- Sc3AlSi2 (space group Immm): r²SCAN+rVV10 volume 18.6 Å³/atom
- triclinic magnesium pyrovanadate, [100] axis strained uniaxially by +0.8%: DFT-PBEsol volume 12.1 Å³/atom [observed: unstrained Mg2V2O7 (P-1): volume = 12.13 Å³/atom (diffraction)]